Calculated properties

Compound	Space group	Case	Method	Remark	Result	lab value
Hg2ORb4(010) surface	C2/m	film thickness 8.5 Å	HSE06	doubtful: the cells may differ in a second way, such as a distortion that only some of them made, so their differences needn't come from the stated change	VBM depth below vacuum 1.88 eV	-
AlGaLa	P6_3/mmc	Si replacing Al, 1 out of 8	HSE06	-	substitution energy E_sub -0.45 eV	-
CuSO4 (copper sulphate)	P2_1/m	atomically thin sheet, number of layers: 1	HISS	not the ground state	VBM depth below vacuum 9.89 eV	-
Cd2Hg2Se3Te	P3m1	neutral H interstitial, 32-atom cell, from the pure elements	BEEF-vdW	doubtful: it includes the strain energy of another functional's geometry	formation enthalpy 1.26 eV	-
As3CuNi4Y2	P-4m2	neutral Y interstitial, supercell size: 30 atoms, reference: pure elements	r2SCAN+rVV10	-	formation enthalpy 3.51 eV	-
Se2Te	R-3m	atomically thin sheet, 3 ML	rVV10	-	electron affinity 5.54 eV	-
SnY2Zn(010) surface	P2_1/m	film thickness 8.4 Å	r2SCAN+rVV10	-	near-Fermi-level density of states (DOS, window half-width ≈ 0.2 eV) 0.864 states/eV per atom	-
Cu2NiPt	I4/mmm	-	AM05	-	near-Fermi-level density of states (DOS, window half-width ≈ 0.4 eV) 1.413 states/eV per atom	-
Al2Cu2SeTe3	Cm	-	PBEsol	doubtful: the gap is so narrow that the bands may be inverted	electron effective mass m* 0.10 m_e	-
scheelite strontium tungsten oxide(101) surface	-	film thickness 9.8 Å	HSE06	-	electron affinity 0.85 eV	-
BiMg5Rh6(010) surface	Cmmm	film thickness 13.2 Å	HISS	doubtful: it includes the strain energy of another functional's geometry	surface formation energy 1.81 J/m²	-
GaInTe3(001) surface	P2_1/c	film thickness 22.1 Å	PBEsol	-	surface formation energy 0.32 J/m²	-
L12 CrPt3	Pm-3m	-	r2SCAN+SOC	-	magnetization M 0.75 Bohr magnetons per atom	saturation moment per atom = 0.545 μB (Cu3Au type, 0 K, ordered state)
La4N2Sb	P2_1/m	neutral Sb vacancy defect, 28 atoms per supercell	HSE06	-	near-Fermi-level density of states (DOS, window half-width ≈ 0.4 eV) 0.545 states/eV per atom	-
PScZr2	Cmcm	Se replacing P, 1 out of 6	r2SCAN+SOC	doubtful: it includes the strain energy of another functional's geometry	substitution energy E_sub 0.32 eV	-
Cs3ClBr2	P-3m1	(10-10) surface, 8.7 Å film	HSE06	-	calculated VBM–CBM gap 4.13 eV	-
alpha-magnesium silver antimonide	-	Ge replacing Sb, 1 out of 8	PBEsol	-	substitution energy E_sub 0.47 eV	-
BaMo3Se3(10-10) surface	P6_3/m	film thickness 7.7 Å	HISS	doubtful: it includes the strain energy of another functional's geometry	surface formation energy 0.36 J/m²	-
vacancy-ordered double perovskite Rb2PdBr6	Fm-3m	(110) surface, 10.9 Å film	PBEsol	-	VBM depth below vacuum 6.31 eV	-
CoO8Re2	P-3m1	atomically thin sheet, number of layers: 1	r2SCAN+rVV10	-	formation enthalpy -1.50 eV atom⁻¹	-
FeGe3La(100) surface	I4mm	film thickness 8.6 Å	AM05	-	workfunction 3.66 eV	-
CoCu2O5Si	C2/m	Cr replacing Co, 1 out of 4	r2SCAN+rVV10	-	net spin magnetic moment per cell 19 Bohr magnetons; maximum local spin moment 2.652 Bohr magnetons	-
ordered Ba0.75Sr0.25	Cmcm	-	HSE12s	-	calculated VBM–CBM gap 0.00 eV	-
SrCaZnPAs	Cmc21	Cd substituting for Zn, 1 in 6	r2SCAN	-	lattice parameter along the a axis 4.242 angstrom; lattice constant b 16.67 angstrom; unit-cell parameter c 6.890 angstrom; average distance from the dopant site to its 4 nearest neighbors 2.677 angstrom; per-atom volume change ΔV/V_0 1.232 %	-
SbSc2Te(11-20) surface	R-3m	film thickness 8.2 Å	r2SCAN+SOC	-	near-Fermi-level density of states (DOS, window half-width ≈ 0.2 eV) 0.732 states/eV per atom	-
AgCdGaTe3	Cm	(010) surface, 8.9 Å film	MACE-MPA-0+D3(BJ) (machine-learned potential)	-	surface formation energy 0.35 J/m²	-
Ca3F2Sn	Cmcm	neutral Sn vacancy defect, 24 atoms per supercell	AM05	doubtful: the moment doesn't fit the electron count, so bands are partly filled on this k-mesh	net spin magnetic moment per cell 1.535 Bohr magnetons; maximum local spin moment 0.037 Bohr magnetons	-
PtTe2	C2/m	sheet, 3 layers	GAM	-	workfunction 4.36 eV	PtTe2 (1T, P-3m1): work function = 4.65 eV (single crystal, (001) face, ultraviolet photoelectron spectroscopy)
CsCl-type CoFe	-	-	optPBE-vdW	-	near-Fermi-level density of states (DOS, window half-width ≈ 0.4 eV) 0.922 states/eV per atom; electron spin polarization in an energy window around E_F -67.59 %; maximum local spin moment 2.724 Bohr magnetons	ordered moment = 2.9 μB (for Fe)
AlIr2Zn(110) surface	Fm-3m	film thickness 12.7 Å	r2SCAN+SOC	-	calculated VBM–CBM gap 0.00 eV	-
C2NiSc	-	slab cut parallel to the (100) plane, with a thickness of about 8 Å	r2SCAN	-	workfunction 3.77 eV	-
FeHfLiO6Ti	R3	-	HSE06	-	C44 50.06 GPa; maximum local spin moment 4.138 Bohr magnetons; energy of mixing ΔE_mix (reference states: LiFeTi2O6 and LiFeHf2O6, both in space group R3) 4.923 meV atom⁻¹; Poisson's ratio from the Hill-averaged bulk and shear moduli 0.309; longitudinal wave speed c_L in a polycrystal 6.293 km s⁻¹; transverse sound velocity v_t of the polycrystalline aggregate 3.308 km s⁻¹	-